| Crystal | Space group | Case | Functional | Remark | Result | observed |
|---|---|---|---|---|---|---|
| trigonal ordered Mg0.25Zn0.75S | P3m1 | ε_biax = +0.75% in the (0001) plane | PET-OMat-S (machine-learned potential) | - | ΔE vs. the undeformed cell 0.908 meV/atom; average in-plane stress (tensile positive) 0.936 GPa | - |
| L12 MnPt3 | - | - | r2SCAN+rVV10 | - | bulk modulus B0 239 GPa | - |
| MnFePt2Ni4 | Pmm2 | - | GGA-PBE | - | E_form -0.2 eV per atom | - |
| FeSi-type OsSi | P2_13 | - | r²SCAN | - | atomic volume 14 A^3/atom | volume 13.22 Å³/atom (diffraction) |
| CoFe | R-3m | - | GGA-PBEsol | - | average band velocity magnitude at EF 2.888 10⁵ m/s; largest local spin magnetic moment μ_spin 2.519 μ_B; energy relative to the Amm2 phase 69.48 meV/atom | Fe0.5Co0.5 (B2, Pm-3m): ordered moment 3 μB (for Fe, ordered alloy, approximate value, polarised neutron diffraction) |
| trigonal Pb3Si3C4Ge2 | P3m1 | -1% uniaxial deformation along [1-100] | rev-vdW-DF2 | - | average transverse strain 0.233 % | - |
| tetragonal MnCoPd3Ni3 | P-4m2 | - | GGA-PBEsol | - | lattice parameter a 3.653 Å; unit-cell edge length c 7.432 Å; theoretical density 10.20 g/cm³; nearest-neighbor distance averaged over all atoms 2.578 Å; shortest Mn nearest-neighbour distance 2.572 Å; longest Mn–X distance (X = first-shell neighbor) 2.591 Å | - |
| tetragonal HfGeO4 | I4_1/a | - | GGA-PBE | doubtful: the k-points may have missed a band edge, or a crossing of bands | CBM effective mass 0.45 m₀ | - |